Calculated properties

formula; space group; case; method; remark; result; experiment
orthorhombic Mg3V2O8 (magnesium orthovanadate); #64; Sn(V); the study of a defect (r2SCAN, along one configuration coordinate); -; "width of the defect's emission band at half its height, at 300 K 0.62 eV; defect's Huang-Rhys factor 17.6"; -
tetragonal Hf5 Se4; #87; (210) surface plane; r²SCAN; -; work function 3.4 eV; -
hexagonal close-packed aluminium; -; -; r²SCAN; -; volume 16 Å³/atom; Al (Fm-3m): volume = 16.60 Å³/atom (diffraction)
rock-salt KCl; Fm-3m; -; r2SCAN+rVV10; -; bulk modulus 21 GPa; bulk modulus = 17.5 GPa (rocksalt, 298 K, isothermal, from compiled compressibilities)
tetragonal Co4 Fe3 Ge1; #123; -; r²SCAN; -; mean energy of a set of vacancies 1.33 eV; -
monoclinic Ag1 In1 K1; #11; -; r²SCAN; -; "density 4.47 g/cm³; energy above competing phases 29 meV/atom; cohesive energy 2.17 eV/atom; states at Fermi level 0.37 per eV per atom"; -
monoclinic As2 Ba1 Ga2; #14; -; r2SCAN+rVV10; -; "density 5.56 g/cm³; energy above competing phases -30 meV/atom; cohesive energy 3.70 eV/atom"; As2 Ba1 Ga2 (phase not stated): density = 5.53 g/cm³ (200 K, calculated from X-ray cell)
orthorhombic Co1 Cs2 O4 Si1; #36; -; HSE06; -; volume 19 Å³/atom; volume = 18.46 Å³/atom (diffraction)
stannite copper magnesium tin sulfide; -; (001) surface plane; r2SCAN+rVV10; -; surface energy 0.5 J/m2; -
Li5Sn2Bi; I4/mmm; -; r2SCAN+rVV10; -; "shear modulus 25 GPa; Young's modulus 61 GPa"; -
HgIn4As4Se; R3m; interstitial H; a hydrogen-like model (on r2SCAN+rVV10's band mass); a hydrogen-like estimate; "defect's deepest level, from the nearer band edge 0.00 eV; defect's donor level, below the conduction-band bottom 0.00 eV"; -
Zr3TaO; Pm-3m; -; r²SCAN; -; theoretical band gap 0.0 eV; -
CdSc2Se4; Fd-3m; (311) surface; r²SCAN; -; surface energy 0.6 J/m2; -
monoclinic KNH2 (potassamide); #11; -; the study of doping limits (r2SCAN+rVV10, against HSE06's band edges); -; "n-type doping limit below the conduction-band bottom -0.01 eV; p-type doping limit above the valence-band top 1.67 eV"; -
CaSn(BO3)2; R-3; (10-17) surface; r²SCAN; -; surface energy 1.1 J/m2; -
rhombohedral Ga1 O6 Sc3; #148; -; HSE06 with spin-orbit coupling where it matters, over all directions; -; electron effective mass 3.08 m_e; -
Pb2ZrTiO6; P4mm; -; r²SCAN; -; formation energy -2.6 eV/atom; -
hexagonal Hf3 Se2; #194; -; r2SCAN+D4; -; formation energy -1.1 eV/atom; -
HfTa2N; P4/nmm; interstitial Br; r²SCAN; -; change of the cell's net moment with one Br atom added 0.00 μB; -
monoclinic Hf5 Te1; #12; (201) surface plane; r²SCAN; -; surface energy 1.4 J/m2; -
orthorhombic Ba1 Cu1 La1 Te3; #62; (001) surface plane; the study of adsorption in HSE06+D4 (starting from r2SCAN+rVV10's structures); -; "adsorption energy of O by HSE06+D4 1.48 eV; adsorption energy of S by HSE06+D4 0.02 eV; adsorption energy of O less that of S by HSE06+D4 1.461 eV"; -
A15 Ta3Au; Pm-3n; (110) surface; r2SCAN+rVV10; -; work function 4.5 eV; -
orthorhombic CaSc2O4 (calcium scandium oxide); #63; treated as non-magnetic; r²SCAN; -; formation energy -3.7 eV/atom; -
orthorhombic O5 Sc2 Ti1; #36; -; r²SCAN; -; "flatness of the equilibrium shape 1.202; share of the equilibrium shape on its main form of face 46 %; mean surface energy of the equilibrium shape 1.00 J/m²; sphericity of the equilibrium shape 0.86"; -